First-principles data

## HfFe₆Ge₆ in P6/mmm, no. 191, -2.4% biaxial strain in the (10-10) plane, other dimensions held
AM05 results
density of states within about 0.4 eV of the Fermi level: 0.955 states/eV per atom
spin polarisation near the Fermi level: -44.05 %
largest spin moment on one atom: 1.223 μB
experiment: unstrained HfFe6Ge6 (P6/mmm): ordered moment 1.9 μB (for Fe, powder neutron diffraction at low temperature)